Simulation summary

r2SCAN meta-GGA predicts that the strontium thorium oxide Sr6ThO8 in Cmmm has an average volume per atom of 18 A^3/atom.
In experiments on Na2Ca2Ta3O10 (I4/mmm), the volume is 12.73 Å³/atom (diffraction). r2SCAN meta-GGA predicts that the sodium calcium tantalum oxide Na2Ca2Ta3O10 in I4/mmm has an average volume per atom of 13 A^3/atom.